{"formula": "Ga1 In2 Li4 Sb1", "sg": "R3̄m", "xc": "MACE-MPA-0 (machine-learned potential)", "lowest optical phonon frequency at Γ (imaginary shown as negative) [cm-1]": 38.24}
{"formula": "ferroelectric orthorhombic ZrO₂", "case": "+2.25% [001] uniaxial strain, lateral dimensions fixed", "xc": "PBE0@PBE", "calculated band gap [eV]": 6.5, "observed": "unstrained ZrO2 (phase not stated): band gap 5.8 eV (indirect)"}
{"formula": "S1 Se1 Te1 Zn3", "sg": "P3m1", "xc": "Stillinger-Weber (force field)", "average volume per atom [A^3/atom]": 24}
{"formula": "Br2 Mn1", "sg": "C2/m", "case": "(001) in-plane biaxial strain of +1.6%", "xc": "LDA", "highest spin magnetic moment among all atomic sites [Bohr magnetons]": 4.750, "observed": "unstrained Br2 Mn1 (trigonal, P-3m1): ordered moment 5 μB (for Mn, 1.35 K)"}
{"formula": "ordered Ge₁.₅Si₁.₅N₄", "sg": "Pm", "case": "(001) in-plane biaxial strain of -3%", "xc": "PBEsol", "average volume per atom [A^3/atom]": 11}
{"formula": "ordered Sn₀.₅Si₀.₅C", "sg": "R3m", "case": "(0001) in-plane biaxial strain of +1.6%", "xc": "PET-OMAD-S (machine-learned potential)", "ΔE vs. the undeformed cell [meV/atom]": 7.439, "mean biaxial stress (tension positive) [GPa]": 5.524}
{"formula": "Fe1 Pd1", "sg": "P6₃/mmc", "case": "(0001) in-plane biaxial strain of +2%, no out-of-plane cell relaxation", "xc": "SevenNet-l3i5 (machine-learned potential)", "ΔE vs. the undeformed cell [meV/atom]": 14.93, "mean biaxial stress (tension positive) [GPa]": 7.935}
{"formula": "Cs4 Hg1 P2", "sg": "R3̄m", "xc": "LDA", "calculated smallest valence-to-conduction band gap at the same k-point [eV]": 0.985}
{"formula": "AlB3N4", "sg": "Pm", "case": "+5.4% shear strain between [100] and [010]", "xc": "WC", "calculated band gap [eV]": 2.6}
{"formula": "Mn1 N1 Nb1", "sg": "I4₁md", "xc": "PBEsol", "D(E) averaged from about 0.2 eV below to about 0.2 eV above EF [states/eV per atom]": 0.575, "highest spin magnetic moment among all atomic sites [Bohr magnetons]": 2.011}
{"formula": "Ga6BAs3Sb4", "sg": "R3m", "xc": "PET-OMat-S (machine-learned potential)", "elastic constant C44 [GPa]": 30.18, "Voigt-Reuss-Hill Poisson ratio ν_VRH": 0.240, "HV (empirical estimate) [GPa]": 5.078, "longitudinal acoustic velocity (polycrystalline average) [km s⁻¹]": 4.315, "transverse acoustic velocity vT in polycrystalline form [km s⁻¹]": 2.524, "θD from elastic constants [K]": 282.6}
{"formula": "N5 Sc4 Y1", "sg": "I4/m", "xc": "PBEsol", "ΔHf [eV atom⁻¹]": -2.0}
{"formula": "Sn3As4", "sg": "Fd-3m", "xc": "rev-vdW-DF2", "remark": "doubtful", "D(E) averaged from about 0.4 eV below to about 0.4 eV above EF [states/eV per atom]": 0.543}
{"formula": "LiInHf2O6", "sg": "Pmm2", "case": "at 3 GPa", "xc": "PBEsol", "average volume per atom [A^3/atom]": 14}
{"formula": "Ge1 Se1 Sn1 Te1", "sg": "Pm", "xc": "LDA", "remark": "doubtful: the gap is so narrow that the bands may be inverted", "average electron effective mass [m0]": 0.19}
{"formula": "Co6 Ge2 Mg1 Si4", "sg": "P3m1", "xc": "SevenNet-l3i5 (machine-learned potential)", "average volume per atom [A^3/atom]": 12}
{"formula": "CsYNiF6", "sg": "Imma", "xc": "PBE+U", "cell parameter a [Å]": 7.689, "cell parameter along the b axis [Å]": 8.104, "unit-cell parameter c [Å]": 10.88}
{"formula": "CuAl2-type Zr₂Rh", "case": "(001) in-plane biaxial strain of -1.5%", "xc": "PBEsol", "average volume per atom [A^3/atom]": 19}
{"formula": "B1 O3 Y1", "sg": "Pm3̄m", "xc": "MACE-MPA-0 (machine-learned potential)", "remark": "without LO-TO splitting", "highest-frequency Γ mode without LO–TO splitting [cm-1]": 606}
{"formula": "Ba1 C1 Cl1 N1 S1", "sg": "P2₁/m", "case": "under uniaxial strain of -1.5% in the [010] direction", "xc": "PBE", "cell parameter a [Å]": 5.897, "cell parameter along the b axis [Å]": 4.577, "unit-cell parameter c [Å]": 9.076, "ρ_calc [g cm⁻³]": 3.165, "nearest-neighbor distance averaged over all atoms [Å]": 2.004, "shortest bond length from Ba to its first coordination sphere [Å]": 2.855, "observed": "Ba1 C1 Cl1 N1 S1 (P21/m): a = 5.886, b = 4.658, c = 8.644 Å (single crystal, single-crystal X-ray diffraction, on the paper's own axes)"}
{"formula": "PtS2", "sg": "P-3m1", "case": "+2% biaxial strain in the (0001) plane, other dimensions held", "xc": "PET-MAD-S 1.6+D3(BJ) (machine-learned potential)", "remark": "doubtful: it relaxed to a cell whose proportions differ from the given one's by over 8%", "ΔE vs. the undeformed cell [meV/atom]": 10.32, "mean biaxial stress (tension positive) [GPa]": 4.354}
{"formula": "Na1 P1 Zn1", "sg": "P4/nmm", "xc": "PET-OMAD-S (machine-learned potential)", "average volume per atom [A^3/atom]": 18}
{"formula": "InAlO3", "sg": "P63/mmc", "case": "-0.5% uniaxial strain along [0001]", "xc": "PET-OMat-S (machine-learned potential)", "lowest optical phonon frequency at Γ (imaginary shown as negative) [cm-1]": 91.99}
{"formula": "Hg2 S6 Se1 Zn5", "sg": "R3m", "case": "(0001) in-plane biaxial strain of -2.25%", "xc": "PBE", "(0001) out-of-plane strain [%]": 1.520}